Cu₆Pb [R3̄m, rhombohedral]
functional: PBEsol
V/N: 13.7 Å^3/atom

Ru₅Au [P4/mmm, tetragonal], in the Pt₅Au lattice
functional: PBEsol
density of electronic states g(E) within roughly 0.2 eV on either side of the Fermi level: 1.232 states/eV per atom
GH: 92.24 GPa
polycrystalline Young's modulus (Hill): 232.3 GPa
C11: 348.5 GPa
C12: 53.55 GPa
C13: 105.1 GPa

Fe₃Ni [P2/m, monoclinic], under uniaxial strain of +2% in the [100] direction
functional: SevenNet-l3i5 (machine-learned potential)
V/N: 11.6 Å^3/atom

C₆H₆S₆ [P2₁/c, monoclinic], at a pressure of 6 GPa
functional: HSE06+D3
calculated energy band gap: 3.20 eV

PdAu₂In₂ [P3̄m1, trigonal]
functional: r2SCAN
formation energy per atom: -0.28 eV/atom

Cd₃Zn₂STe₄ [Cm, monoclinic], at a pressure of 1 GPa
functional: GLLB-SC
conduction-band effective mass: 0.10 m0

C2H6Cl5SeTa [Cmc21]
functional: HSE06+D3
V/N: 18.1 Å^3/atom

Hf₄NbN₄ [I4/m, tetragonal]
functional: PBEsol
V/N: 12.4 Å^3/atom

SnPtSe₄ [C2/m, monoclinic]
functional: rev-vdW-DF2
GH: 23.97 GPa
polycrystalline Young's modulus (Hill): 60.58 GPa
ν_VRH: 0.263

MgZr₂ScRu₂ [I4/mmm, tetragonal]
functional: v2-sregTM
calculated energy band gap: 0.00 eV

BaZrN₂ [P4/nmm, tetragonal]
functional: HSE06
calculated energy band gap: 2.11 eV
experimental value: band gap = 1.97 eV (polycrystal, optical absorption edge)

K₆OSe₂ [P3̄m1, trigonal]
functional: r2SCAN
harmonic mean of the directional hole effective masses: 1.652 m0
50th-percentile optical transition energy: 6.094 eV

Fe₅MnNi₆ [Immm, orthorhombic]
functional: r2SCAN
total magnetic moment per atom: 1.78 μB/atom

MnRu2Co [I4/mmm]
functional: PBEsol
remark: not the ground state
vL (polycrystal): 6.848 km/s
transverse elastic wave velocity in the polycrystal: 3.972 km/s
Debye temperature from elastic wave velocities: 574.6 K

LiAlSiGeO₆ [P2, monoclinic]
functional: evGW0@r2SCAN
calculated minimum direct band gap: 8.120 eV

Ba₂Mg₄AlSn₃ [P4̄m2, tetragonal]
functional: PET-OMat-S (machine-learned potential)
remark: without LO-TO splitting
highest-frequency Γ mode without LO–TO splitting: 258 1/cm

Ni₂Cu₂Sn₃ [Amm2, orthorhombic]
functional: PET-OMat-S (machine-learned potential)
GH: 29.26 GPa
polycrystalline Young's modulus (Hill): 78.67 GPa
ν_VRH: 0.344
vL (polycrystal): 3.869 km/s
transverse elastic wave velocity in the polycrystal: 1.885 km/s
Debye temperature from elastic wave velocities: 243.8 K

YAgSe2 [C2/m], +1.5% biaxial strain in the (100) plane
functional: r2SCAN
V/N: 26.7 Å^3/atom

NiPdPb₂O₈ [Imm2, orthorhombic]
functional: r2SCAN
remark: doubtful: the average over energy may be far from the value at the Fermi level itself, and can even change the other way
density of electronic states g(E) within roughly 0.4 eV on either side of the Fermi level: 0.330 states/eV per atom

Al₅Ga₃As₆Sb₂ [Cm, monoclinic]
functional: PBEsol
calculated minimum direct band gap: 0.260 eV

InSbS₂ [R3m, rhombohedral], biaxial ε∥ = -0.75%, (0001) plane
functional: r2SCAN
calculated minimum direct band gap: 0.782 eV

Rb2AgCrI6 [P-3m1], spins ferromagnetic
functional: PBEsol
largest on-site spin moment: 2.989 μB

MgBi2O6 [P-31m]
functional: r2SCAN
C33: 121.3 GPa
C44: 52.18 GPa
ν_VRH: 0.297
vL (polycrystal): 4.820 km/s
transverse elastic wave velocity in the polycrystal: 2.592 km/s
Debye temperature from elastic wave velocities: 367.6 K

Pt2NiCo3 [C2/m]
functional: r2SCAN+rVV10
calculated energy band gap: 0.00 eV

RaMgPH [P3m1, trigonal]
functional: PET-MAD-S 1.6 (machine-learned potential)
V/N: 23.6 Å^3/atom

HfZrSn₂S₈ [P2/m, monoclinic], shear strain of +4.5% between the [100] and [010] directions
functional: HSE06+D3
average nearest-neighbor distance ⟨dNN⟩: 2.514 Å
shortest S–X distance (X in the first shell): 2.505 Å
longest S–neighbour distance in the first coordination sphere: 2.607 Å

AgF₂H [R3̄m, rhombohedral], biaxial ε∥ = -1%, (0001) plane
functional: rSCAN
strain energy Es: 0.213 meV/atom
average in-plane stress (tensile positive): -0.114 GPa

CuAgSb₂Se₄ [Pmn2₁, orthorhombic]
functional: r2SCAN
theoretical density: 5.928 g/cm^3
average nearest-neighbor distance ⟨dNN⟩: 2.506 Å
lattice parameter along the a axis: 4.033 Å
b lattice parameter: 6.500 Å
c: 15.62 Å
mean first-shell distance at the Se site: 2.600 Å

Nb₅Te₂ [I4/mmm, tetragonal], biaxial ε∥ = -1%, (001) plane
functional: rev-vdW-DF2
density of electronic states g(E) within roughly 0.2 eV on either side of the Fermi level: 0.887 states/eV per atom
strain energy Es: 3.407 meV/atom
average in-plane stress (tensile positive): -2.155 GPa

Au₅PbGe [P4/mmm, tetragonal]
functional: MACE-MPA-0 (machine-learned potential)
C44: 2.40 GPa
ν_VRH: 0.476
vL (polycrystal): 2.470 km/s
transverse elastic wave velocity in the polycrystal: 0.528 km/s
Debye temperature from elastic wave velocities: 65.50 K

SnSi3O8 [C2], +4.5% biaxial strain in the (001) plane, other dimensions held
functional: PBEsol
remark: without LO-TO splitting
highest-frequency Γ mode without LO–TO splitting: 1168 1/cm

Ge₂SnS₃ [Pmmn, orthorhombic]
functional: PET-OMAD-S (machine-learned potential)
V/N: 21.0 Å^3/atom